CHGNet 0.3.0 (machine-learned potential) predicts that NaLiMg2V2O8 [Amm2] has a volume per atom of 12 Å³ per atom.
DFT-PBE predicts that Hf₃NbTi₄Si₈ [Pmm2, orthorhombic] has a volume per atom of 16 Å³ per atom.
PBE+D3(BJ) gives Hg2SiO4 [Fddd] a volume per atom of 15 Å³ per atom.
DFT (LDA) predicts that Si₃Ge₅ [P4̄3m, cubic] has a volume per atom of 21 Å³ per atom.
PET-MAD-S 1.6+D3(BJ) (machine-learned potential) gives W₂MoSi₄Ge₂ [C2, monoclinic] a volume per atom of 14 Å³ per atom.
DFT (r2SCAN) gives Al4Sb3N [P-43m] a volume per atom of 23 Å³ per atom.
PET-OMat-S+D3(BJ) (machine-learned potential) predicts that ZrNBr [R-3m] has a volume per atom of 19 Å³ per atom. Experiment gives ZrNBr (Pmmn) a volume of 21.37 Å³/atom (diffraction).
DFT (r2SCAN) predicts that InAlPSb [Pmm2, orthorhombic] has a volume per atom of 27 Å³ per atom.
SevenNet-0 (machine-learned potential) predicts that SrCaPt₃O₈ [R3m, rhombohedral] has a volume per atom of 14 Å³ per atom.
SevenNet-l3i5 (machine-learned potential) predicts that TiV₂NbO₈ [Pmmm, orthorhombic] has a volume per atom of 11 Å³ per atom.
DFT-PBE gives 4H-Ge [P63/mmc] a volume per atom of 24 Å³ per atom. Experimentally, Ge (Fd-3m) has a volume of 22.64 Å³/atom (298 K, diffraction).
DFT-PBEsol predicts that TiNbSi4 [Amm2] has a volume per atom of 14 Å³ per atom.